First-principles data

According to r2SCAN, Al9Cu5S20Ti [C2/m, no. 12] has an atomic volume of 17 Å^3/atom. At the r2SCAN level, MgBeSiO4 [Pnma] shows a ρ of 3.51 g/cm³, a decomposition energy (negative if stable) of 94 meV/atom and a cohesive energy of 6.01 eV/atom. At the r2SCAN+U level, brannerite-type cadmium metavanadate [C2/m, no. 12] shows an atomic volume of 12 Å^3/atom. As measured, CdV2O6 (C2/m) has a volume of 12.01 Å³/atom (diffraction). According to HSE06, Cd2GaS2Sb [Cmc21, no. 36] has a computed bandgap of 1.7 eV. At the r2SCAN level, FeNi8 [I4/mmm] shows a highest magnetic moment on any atom of 3.11 μB, a μ_0M of 1.05 T, an abs(P(E_F)) of 58 % and an energy by which FM order is favored over the best competing order of 57 meV per magnetic atom. At the r2SCAN, Reuss's bound at 300 K level, thortveitite-type scandium pyrosilicate shows a Reuss bulk modulus K_R at 300 K (r2SCAN) of 167.4 GPa. At the r2SCAN level, aluminum orthoarsenate [P-1, no. 2] shows a net magnetic moment μ of 0.0 Bohr magnetons per atom. According to r2SCAN+rVV10, ZnIn2SnN4 [I-4] has a ρ of 6.77 g/cm³, a decomposition energy (negative if stable) of 15 meV/atom and a cohesive energy of 3.84 eV/atom. At the PBEsol, with HSE06's band energies level, cinnabar-type mercury(II) selenide [P3221, no. 154] shows a momentum scattering time of holes of 8 fs, a μ_h along c (tetragonal, trigonal or hexagonal) of 3 cm2/V·s, a hole mobility along the highest-mobility axis (full matrix elements) of 10 cm2/V·s, an abs(S) at n_h = 10¹⁸ cm⁻³ (same model) of 660 μV/K, a hole density-of-states effective mass (HSE06 bands) of 3.52 m0 and a weighted hole mobility μ(m*_DOS/m_e)^(3/2) of 51 cm2/V·s. According to r2SCAN, BBeTa [I-4m2, no. 119] has an atomic volume of 10 Å^3/atom. At the r2SCAN level, GaPtSi [Cmce, no. 64] shows a bulk modulus B of 152 GPa. At the r2SCAN level, NbO5Pa [Pnma, no. 62] shows a bulk modulus B of 190 GPa. According to r2SCAN, FeNiPt [P3112, no. 151] has a net magnetic moment μ of 1.4 Bohr magnetons per atom. According to r2SCAN+rVV10, KAgIn2Se4 [R-3m] has a ρ of 5.89 g/cm³ and a cohesive energy of 3.29 eV/atom. At the r2SCAN level, CsGaP2 [P21, no. 4] (temperature: 300) shows a c-axis κ_lat at 300 K from first-principles Boltzmann transport (r²SCAN) of 0.86 W/m-K. At the r2SCAN level, Li2PdSi [R-3m, no. 166] shows a shear modulus of 39 GPa and an elastic modulus of 99 GPa.